Simulation summary

crystal & space group & system & functional & remark & result & expt. \\
\hline
cubic perovskite CaZrO$_3$ & - & - & WC & - & mean atomic volume 14 A^3/atom & volume 12.99 Å³/atom (diffraction) \\
LuCu$_2$Si & Cmcm, #63 & using the YCu$_2$Si cell parameters & PBEsol & - & DOS within ~0.2 eV of E$_F$ 0.427 states/eV per atom & - \\
Nb$_5$Se$_4$ & I4/m, #87 & biaxially strained by +2% in the (110) plane & r2SCAN & - & calculated energy gap 0.0 eV & unstrained Nb5Se4 (I4/m): band gap 0 eV (a metal, no gap) \\
C$_{26}$H$_8$Cl$_2$F$_{14}$N$_2$O$_4$ & P$\bar{1}$, #2 & - & LDA & doubtful & hole effective mass m$_h$* harmonically averaged over directions 4.669 m_e & - \\